When tetragonal ordered Fe3Ga0.5In0.5 [P4/mmm] is calculated with SevenNet-0 (machine-learned potential), the bulk modulus is 175 GPa. When orthorhombic MoO8V2 [Cmm2] (-1.5% [100] uniaxial strain) is calculated with HSE, the computed smallest direct gap is 2.623 eV. When orthorhombic C4H10N2O4 [Pccn] is calculated with r2SCAN+D3(BJ), the volume is 8.3 Å³ per atom. As measured, it has a volume of 8.60 Å³/atom (293 K, diffraction). We ran PET-OMat-S (machine-learned potential) on ZrRe2Pd9 [P4/mmm] and found that its bulk modulus is 183 GPa. We ran mBEEF on hexagonal AuB4Mg [P6/mmm] and found that its volume is 9.7 Å³ per atom. When monoclinic HfSe4Sn [C2/m] is calculated with r2SCAN+D3(BJ) (remark: doubtful), the density of states within about 0.2 eV of the Fermi level is 0.176 states/eV per atom. We ran PBEsol+DMFT on orthorhombic In5MnPt6 [Immm] and found that its largest lasting moment of a d shell in the paramagnet is 4.016 μB and its largest instantaneous moment of a d shell is 4.104 μB. When orthorhombic Al2PdPtSc4 [Pmm2] is calculated with r2SCAN-L, the density of states within about 0.2 eV of the Fermi level is 0.801 states/eV per atom. When SrZnBiSb [I4/mmm] is calculated with HSE, the computed band gap is 0.00 eV. When trigonal Se5TaTe3W3 [P3m1] is calculated with GGA-PBEsol, the density of states within about 0.4 eV of the Fermi level is 0.506 states/eV per atom. When double perovskite Ba2CuO6Os (biaxially strained by -3% in the (001) plane) is calculated with GGA-PBEsol, the density of states within about 0.2 eV of the Fermi level is 0.589 states/eV per atom, the spin polarisation near the Fermi level is 59.64 %, the largest spin moment on one atom is 0.518 μB and the mean in-plane stress, positive in tension is -3.552 GPa. We ran PBE+U on triclinic Ge4Na2Ni5O14 [P-1] and found that its computed gap between filled and empty bands at the mesh's k-points, which can be wider than the band gap (0 if under 0.1 eV) is 2.36 eV. When tetragonal Bi2CuLiO2S2 [P-4m2] is calculated with WC, the mean electron mass is 0.34 electron masses. When NbV2C2 [R-3m] is calculated with BEEF-vdW, the energy of formation is -0.52 eV per atom. When rhombohedral Ag2In2SbSn [R3m] is calculated with GGA-PBEsol, the density of states within about 0.2 eV of the Fermi level is 0.376 states/eV per atom, the shear modulus (Hill average) is 10.96 GPa, the Young's modulus (Hill average) is 31.12 GPa, the elastic constant C11 is 78.07 GPa, the elastic constant C12 is 50.94 GPa and the elastic constant C13 is 61.60 GPa. We ran PET-MAD-S 1.6 (machine-learned potential) on MoCuAl2 [P4/mmm] (+1.2% biaxial strain in the (100) plane) and found that its energy relative to the unstrained cell is 2.481 meV/atom and its mean in-plane stress, positive in tension is 2.101 GPa.